DFT results

CaIn2SnBi2 (Pmc21) | r2SCAN | atomic volume: 30.8 A^3/atom
ZrF4 (P21/c) | PBEsol | atomic volume: 12.0 A^3/atom; vs measured: ZrF4 (P42/m): volume 12.04 Å³/atom (293 K, diffraction)